Calculated properties

When unstrained CrSi2 (P6422) is measured, the volume is 12.02 Å³/atom (diffraction). According to PBE, C40 CrSi2 in P6222 (+3% uniaxial strain along [0001]) has a volume of 12.1 Å³/atom.

According to LDA, PdNi in R-3m, rhombohedral (+2% biaxial (0001) strain at constant perpendicular cell length) has a magnetic moment of 0.51 μB/atom.

According to PBEsol, In3ScO6 in R-3, rhombohedral (R-3 ordering, 50% unlike pairs) has an energy relative to the R3 order of 1.313 meV/atom.

In experiments on KCuZrS3 (Cmcm), the optical gap is 1.4 eV (at an unstated temperature, by diffuse reflectance, on a powder). According to PBEsol, KCuZrS3 in Cmcm, orthorhombic has a calculated smallest direct gap of 0.580 eV.

At the RPBE level, GeSi5 in Amm2, orthorhombic shows a calculated band gap of 0.46 eV.

According to r2SCAN, PdRuCo8 in P2/m (-2% biaxial strain in the (010) plane) has a density of states within about 0.2 eV of the Fermi level of 0.819 states/eV per atom, a spin polarisation near the Fermi level of -55.06 % and a largest spin moment on one atom of 2.007 μB.

According to rev-vdW-DF2, TaReS4 in P-6m2 (at 6 GPa) has a density of states within about 0.2 eV of the Fermi level of 0.761 states/eV per atom.

In experiments on CdSnAs2 (I-42d), the Young's modulus is 75 GPa. According to PBEsol, chalcopyrite cadmium tin arsenide has a shear modulus (Hill average) of 23.80 GPa, a Young's modulus (Hill average) of 62.37 GPa, an elastic constant C11 of 75.33 GPa, an elastic constant C12 of 44.93 GPa, an elastic constant C13 of 44.76 GPa and an elastic constant C33 of 74.18 GPa.

As measured, TaS2 (P63/mmc) has a = 3.314 Å (hexagonal) and a density of 6.86 g/cm³ (hexagonal). According to PBE+D3(BJ), 2H-tantalum disulfide has a lattice constant a of 3.300 Å, a lattice constant c of 11.74 Å, a density of 7.351 g/cm³ and a mean distance to the nearest neighbour of 2.467 Å.

According to LDA, Sc2In2AlGaN6 in Cm, monoclinic has a calculated band gap of 1.61 eV.

At the PET-OMat-S (machine-learned potential) level, Y3NTe3 in P-62m, hexagonal shows a lowest optical phonon at the zone centre (negative if imaginary) of 61.59 cm⁻¹.

According to LDA, a sheet of InS (-0.5% biaxial strain in its plane) has an electron affinity of 3.99 eV.

At the PBE level, SnSi4C5 in P3m1, trigonal (under biaxial strain of -2.4% in the (0001) plane) shows a lowest optical phonon at the zone centre (negative if imaginary) of 100.6 cm⁻¹.

According to PBEsol, Al3GaP4 in P-43m, cubic (+1.6% biaxial (111) strain at constant perpendicular cell length) (remark: doubtful) has an electron effective mass of 0.18 m_e.

According to LDA, TaNbTiN3 in P-62m, hexagonal (remark: doubtful: it includes the strain energy of another functional's geometry) has a formation energy of -1.70 eV/atom.

At the Stillinger-Weber (force field) level, Hg2CdSeTe2 in I-4m2, tetragonal shows a bulk modulus of 45 GPa.